At the GGA-PBE level, CuInAl (No. 38) (+1% [100] uniaxial strain) shows an a-axis length of 9.139 Å, a lattice constant b of 5.117 Å, a lattice parameter c of 9.089 Å, a crystallographic density D$_x$ of 6.418 g/cc, a mean distance to the closest neighbouring atom of 2.666 Å and a shortest Cu nearest-neighbour distance of 2.558 Å. At the GGA-PBEsol level, θ-tantalum nitride (+1.2% biaxial strain parallel to (0001)) shows an a-axis length of 2.959 Å, a lattice parameter c of 2.858 Å, a crystallographic density D$_x$ of 14.94 g/cc, a mean distance to the closest neighbouring atom of 2.227 Å, a shortest Ta nearest-neighbour distance of 2.227 Å and a longest center-to-vertex distance in the Ta coordination polyhedron of 2.227 Å. As measured, unstrained TaN (P-6m2) has a = 2.94, c = 2.89 Å (single crystal, single-crystal XRD). As measured, unstrained TaN (hexagonal, P-62m) has a density of 14.1 g/cm³ (directly measured, not X-ray density). According to DFT-LDA, an atomically thin sheet of manganese phosphorus triselenide (MnPSe$_3$) has an a-axis length of 6.098 Å, a mean distance to the closest neighbouring atom of 2.307 Å and a thickness t measured between outermost atomic centres of 2.906 Å. According to GGA-PBEsol, ZrTiNi$_2$ (No. 6) has an a-axis length of 3.095 Å, a lattice constant b of 3.977 Å, a lattice parameter c of 5.020 Å, a crystallographic density D$_x$ of 7.196 g/cc, a mean distance to the closest neighbouring atom of 2.560 Å and a conventional-cell β of 106.6 deg. According to r2SCAN meta-GGA, SnPbZrTiO$_6$ (No. 44) (+2.4% biaxial strain parallel to (001)) has an a-axis length of 5.753 Å, a lattice constant b of 5.815 Å, a lattice parameter c of 8.245 Å, a crystallographic density D$_x$ of 6.755 g/cc, a mean distance to the closest neighbouring atom of 2.047 Å and a shortest O nearest-neighbour distance of 1.797 Å. According to r2SCAN+D3(BJ), SnZnO$_2$ (No. 99) (under 2 GPa) has an a-axis length of 3.841 Å, a lattice parameter c of 11.89 Å, a crystallographic density D$_x$ of 6.134 g/cc, a mean distance to the closest neighbouring atom of 2.079 Å, a shortest Sn nearest-neighbour distance of 2.206 Å and a longest center-to-vertex distance in the Sn coordination polyhedron of 2.240 Å. According to GGA-PBE, Sc$_5$Mn$_2$B$_7$ (No. 65) has an a-axis length of 7.885 Å, a lattice constant b of 14.17 Å and a lattice parameter c of 3.266 Å. At the GGA-PBE level, InCrO$_3$ (No. 33) (spin polarization neglected) shows an a-axis length of 5.290 Å, a lattice constant b of 5.289 Å, a lattice parameter c of 7.501 Å, a crystallographic density D$_x$ of 6.799 g/cc and a mean distance to the closest neighbouring atom of 2.000 Å. At the r2SCAN meta-GGA level, K2CuSb (Cmcm) (+2% biaxial strain in the (001) plane) shows an a-axis length of 10.76 Å, a lattice constant b of 8.054 Å, a lattice parameter c of 6.132 Å, a crystallographic density D$_x$ of 3.293 g/cc, a mean distance to the closest neighbouring atom of 3.056 Å and a shortest Sb nearest-neighbour distance of 2.507 Å. At the GGA-PBE level, IrWO$_5$ (No. 38) (-0.8% biaxial strain parallel to (001)) shows an a-axis length of 3.768 Å, a lattice constant b of 3.930 Å, a lattice parameter c of 12.52 Å, a crystallographic density D$_x$ of 8.169 g/cc, a mean distance to the closest neighbouring atom of 1.897 Å and a shortest W nearest-neighbour distance of 1.804 Å. At the GGA-PBE level, hexagonal gadolinia (No. 164) (+0.8% [0001] uniaxial strain) shows an a-axis length of 3.736 Å, a lattice parameter c of 6.008 Å, a crystallographic density D$_x$ of 8.288 g/cc, a mean distance to the closest neighbouring atom of 2.325 Å, a shortest Gd nearest-neighbour distance of 2.250 Å and a longest center-to-vertex distance in the Gd coordination polyhedron of 2.625 Å. When unstrained Gd2O3 (cubic D5_3, Ia-3) is measured, the density is 7.407 g/cm³. According to GGA-PBE, corundum-type indium(III) oxide has an a-axis length of 5.565 Å, a lattice parameter c of 14.72 Å, a crystallographic density D$_x$ of 7.007 g/cc and a mean distance to the closest neighbouring atom of 2.151 Å. Measurements on it find a = 5.487, c = 14.51 Å (α, corundum) and a density of 7.31 g/cm³ (corundum type, calculated from cell). According to r2SCAN meta-GGA, YScTaNbO$_8$ (No. 3) (-3.6% [001] uniaxial strain) has an a-axis length of 5.057 Å, a lattice constant b of 5.709 Å, a lattice parameter c of 4.996 Å, a crystallographic density D$_x$ of 6.172 g/cc, a mean distance to the closest neighbouring atom of 1.951 Å and a shortest O nearest-neighbour distance of 1.869 Å. According to GGA-PBE, CuPt-ordered In$_2$PAs (under 1 GPa) has an a-axis length of 4.268 Å, a lattice parameter c of 20.93 Å, a crystallographic density D$_x$ of 5.063 g/cc, a mean distance to the closest neighbouring atom of 2.592 Å and an average distance from the In site to its 4 nearest neighbors of 2.615 Å. According to GGA-PBEsol, MgZn5O6 (P3m1) has an a-axis length of 3.241 Å, a lattice parameter c of 15.56 Å, a crystallographic density D$_x$ of 5.246 g/cc and a mean distance to the closest neighbouring atom of 1.970 Å. According to rev-vdW-DF2, FeNbS4 (P-6m2) has an a-axis length of 3.245 Å, a lattice parameter c of 11.56 Å, a crystallographic density D$_x$ of 4.362 g/cc, a mean distance to the closest neighbouring atom of 2.375 Å, a shortest S nearest-neighbour distance of 2.290 Å and a longest center-to-vertex distance in the S coordination polyhedron of 2.460 Å. At the PBE+U level, Co$_3$VAsO$_8$ (No. 12) shows an a-axis length of 11.62 Å, a lattice constant b of 6.087 Å, a lattice parameter c of 8.337 Å and a conventional-cell β of 90.00 deg. At the rev-vdW-DF2 level, Ge2SbAuTe5 (P3m1) (+1% biaxial strain in the (0001) plane) shows an a-axis length of 4.288 Å, a lattice parameter c of 15.70 Å, a crystallographic density D$_x$ of 7.321 g/cc, a mean distance to the closest neighbouring atom of 2.951 Å, a shortest Ge nearest-neighbour distance of 2.959 Å and a longest center-to-vertex distance in the Ge coordination polyhedron of 3.019 Å. According to r2SCAN meta-GGA, 2H-aluminum phosphide (-1.2% biaxial strain parallel to (11$\bar{2}$0)) has an a-axis length of 3.835 Å, a lattice parameter c of 6.272 Å, a crystallographic density D$_x$ of 2.386 g/cc, a mean distance to the closest neighbouring atom of 2.351 Å, a shortest P nearest-neighbour distance of 2.351 Å and a longest center-to-vertex distance in the P coordination polyhedron of 2.360 Å. Measurements on unstrained AlP (cubic, F-43m) find a density of 2.4 g/cm³ (300 K). According to rVV10, MoSeTe (No. 186) has an a-axis length of 3.477 Å, a lattice parameter c of 13.63 Å, a crystallographic density D$_x$ of 7.040 g/cc and a mean distance to the closest neighbouring atom of 2.642 Å. At the GGA-PBEsol level, CoNi$_3$Al$_4$ (No. 123) (under 3 GPa) shows an a-axis length of 2.831 Å, a lattice parameter c of 11.40 Å, a crystallographic density D$_x$ of 6.232 g/cc, a mean distance to the closest neighbouring atom of 2.453 Å, a shortest Al nearest-neighbour distance of 2.444 Å and a longest center-to-vertex distance in the Al coordination polyhedron of 2.468 Å. At the PBE+U level, Ba$_4$Cr$_3$O$_{10}$ (No. 139) shows an a-axis length of 3.994 Å and a lattice parameter c of 29.37 Å. At the GGA-PBEsol level, Hf$_2$ZrMoN$_4$ (No. 156) shows an a-axis length of 3.040 Å, a lattice parameter c of 11.39 Å, a crystallographic density D$_x$ of 10.93 g/cc, a mean distance to the closest neighbouring atom of 2.239 Å, a shortest Mo nearest-neighbour distance of 2.204 Å and a longest center-to-vertex distance in the Mo coordination polyhedron of 2.248 Å. At the GGA-PBEsol level, Hf$_3$NbO$_8$ (No. 38) shows an a-axis length of 3.550 Å, a lattice constant b of 7.091 Å, a lattice parameter c of 10.18 Å, a crystallographic density D$_x$ of 9.802 g/cc, a mean distance to the closest neighbouring atom of 2.048 Å and a shortest Hf nearest-neighbour distance of 2.047 Å. At the GGA-PBE level, monoclinic HfO2 (P21/c) shows an a-axis length of 5.146 Å, a lattice constant b of 5.197 Å, a lattice parameter c of 5.338 Å, a crystallographic density D$_x$ of 9.933 g/cc, a mean distance to the closest neighbouring atom of 2.079 Å and a conventional-cell β of 99.60 deg. In experiments on HfO2 (P21/c), a = 5.116, b = 5.172, c = 5.295 Å (on the paper's own axes) and the density is 10.108 g/cm³ (monoclinic, baddeleyite type, 298 K, X-ray density). At the r2SCAN meta-GGA level, Sc$_2$InN$_3$ (No. 139) (-0.75% [110] uniaxial strain) shows an a-axis length of 3.214 Å, a lattice parameter c of 13.78 Å, a crystallographic density D$_x$ of 5.758 g/cc, a mean distance to the closest neighbouring atom of 2.233 Å, a shortest Sc nearest-neighbour distance of 2.219 Å and a longest center-to-vertex distance in the Sc coordination polyhedron of 2.314 Å. According to GGA-PBE, beta-quartz germania (under 6 GPa) has an a-axis length of 5.242 Å and a crystallographic density D$_x$ of 3.677 g/cc. Measurements on GeO2 (phase not stated) at ambient pressure find a density of 4.28 g/cm³. At the PBE+D3(BJ) level, TaWMo$_2$Se$_8$ (No. 156) (+1% biaxial strain parallel to (0001)) shows an a-axis length of 3.350 Å, a lattice parameter c of 25.30 Å, a crystallographic density D$_x$ of 8.026 g/cc, a mean distance to the closest neighbouring atom of 2.553 Å, a shortest Mo nearest-neighbour distance of 2.542 Å and a longest center-to-vertex distance in the Mo coordination polyhedron of 2.543 Å. At the r2SCAN meta-GGA level, Cd3ZnSe4 (Pm) shows an a-axis length of 6.964 Å, a lattice constant b of 4.239 Å, a lattice parameter c of 7.389 Å, a crystallographic density D$_x$ of 5.469 g/cc, a mean distance to the closest neighbouring atom of 2.557 Å and a conventional-cell β of 90.07 deg. At the GGA-PBE level, B2 cobalt aluminide (-1% [111] uniaxial strain) shows an a-axis length of 2.845 Å, a crystallographic density D$_x$ of 6.194 g/cc, a mean distance to the closest neighbouring atom of 2.444 Å, a shortest Al nearest-neighbour distance of 2.444 Å, a longest center-to-vertex distance in the Al coordination polyhedron of 2.471 Å and an average lateral strain of 0.186 %. Measurements on unstrained CoAl (CsCl type, Pm-3m) find a = 2.86 Å. Measurements on unstrained CoAl (B2, Pm-3m) find a density of 6.14 g/cm³ (from lattice parameters). At the r2SCAN+D3(BJ) level, HfPtSe$_2$Te$_2$ (No. 10) shows an a-axis length of 6.444 Å, a lattice constant b of 3.842 Å, a lattice parameter c of 6.839 Å, a crystallographic density D$_x$ of 8.143 g/cc, a mean distance to the closest neighbouring atom of 2.632 Å and a conventional-cell β of 108.7 deg. At the GGA-PBE level, WTa$_3$O$_8$ (No. 47) shows an a-axis length of 2.846 Å, a lattice constant b of 7.063 Å, a lattice parameter c of 7.076 Å, a crystallographic density D$_x$ of 9.980 g/cc, a mean distance to the closest neighbouring atom of 2.022 Å and a shortest Ta nearest-neighbour distance of 2.017 Å.